{"formula": "RuCoSi2", "sg": "P4/mmm", "xc": "LDA", "density of states within about 0.2 eV of the Fermi level [states/eV per atom]": 0.463}
{"formula": "Sn3S2Se", "sg": "P-3m1", "xc": "LDA", "shear modulus (Hill average) [GPa]": 32.51, "Young's modulus (Hill average) [GPa]": 83.15, "elastic constant C11 [GPa]": 105.1, "elastic constant C12 [GPa]": 33.00, "elastic constant C13 [GPa]": 50.66, "elastic constant C33 [GPa]": 84.93}
{"formula": "cubic strontium nickel tungstate", "xc": "HSE06", "net magnetic moment [μB per atom]": 0.20}
{"formula": "NaCl-type aluminum antimonide", "xc": "PBE", "volume [Å³ per atom]": 24.1, "measured": "AlSb (F-43m): volume 28.86 Å³/atom (diffraction)"}